DFT results

In the lab, unstrained AlN (hexagonal, P63mc) shows a band gap of 6.0 eV. When wurtzite AlN (P63mc) (+3% uniaxial strain along [11-20]) is calculated with B3PW91, the calculated Eg^dir is 5.810 eV. When In3Cu5O4 (P2, no. 3) is calculated with DFT-r2SCAN, the lattice constant a is 4.522 angstrom, the unit-cell edge length b is 7.268 angstrom, the lattice parameter c is 6.077 angstrom, the volumetric mass density is 6.100 g/cm³, the mean nearest-neighbor separation is 1.954 angstrom and the β angle of the conventional unit cell is 98.18 degrees. Experiment gives ZrO2 (tetragonal, P42/nmc) a smallest direct gap of 5.87 eV (film, nanostructure, 5 nm layers in Al2O3 nanolaminate, Al2O3 absorption subtracted, optical transmission and reflection). When ZrO2 (zirconium(IV) oxide) (P42/nmc, no. 137) (ε_biax = -3.6% in the (001) plane, all other strains zero) is calculated with DFT-HSE06, the calculated Eg^dir is 6.086 eV. When MoNbSe4 (P-6m2, no. 187) is calculated with DFT (LDA), the DOS near EF (about ±0.2 eV) is 0.471 states/eV per atom. We ran LAK on rock-salt SmO and found that its DOS near EF (about ±0.2 eV) is 0.945 states/eV per atom, its average Fermi velocity is 1.362 10⁵ m/s, its near-EF spin polarization is 86.59 % and its largest single-site spin moment (m_max) is 5.433 Bohr magnetons. We ran DFT (LDA) on TiF2Cl2 (Cmmm, no. 65) (ε_biax = +1% in the (010) plane, all other strains zero) (remark: doubtful) and found that its directional harmonic mean hole mass ⟨1/mh*⟩⁻¹ is 1.457 m0. We ran DFT-PBE on MoRu (P-3m1) and found that its V/N is 14.9 Å³/atom. We ran AM05 on Ti4Co7Al6 (Im-3m) (remark: doubtful) and found that its near-EF spin polarization is -20.76 %. When KNaF2 (R-3m) is calculated with CHGNet 0.3.0+D3(BJ) (machine-learned potential), the V/N is 15.7 Å³/atom. We ran DFT-PBEsol on ZrNi4As2 (P42/mnm, no. 136) (ε_biax = -2% in the (001) plane) and found that its V/N is 12.7 Å³/atom. When Ge3Si5 (Amm2) (-1% biaxial strain in the (100) plane) is calculated with DFT-PBE, the calculated band gap Eg is 0.34 eV. We ran MACE-MPA-0 (machine-learned potential) on Co3Ni3GeSi2 (Pm, no. 6) and found that its isotropic shear modulus μ (Hill approximation) is 59.84 GPa and its Hill Young's modulus EH is 161.9 GPa. We ran DFT-PBE on HgZnS2 (R3m, no. 160) (ε_biax = +2% in the (0001) plane) and found that its relative change in the (0001) interplanar spacing is -1.385 %. When In4Se3S (P3m1) (P3m1 order with 0% unlike pairs) is calculated with PBE+D3(BJ), the directional harmonic mean hole mass ⟨1/mh*⟩⁻¹ is 0.139 m0 and the energy per atom referenced to the P3m1-ordered phase with 17% unlike pairs is -0.285 meV per atom. Experiment gives LaOCl (P4/nmm) a static permittivity of 10.8 (nanostructure, along c). We ran DFT-PBE on tetragonal LaOCl (P4/nmm) (+1.5% biaxial strain in the (001) plane) and found that its static k value is 20.0. We ran r2SCAN+rVV10 on SnS (stannous sulfide) (P63mc, no. 186) (remark: doubtful: it relaxed to a cell whose proportions differ from the given one's by over 8%) and found that its lowest zone-center optical phonon frequency (negative if imaginary) is 38.06 cm-1.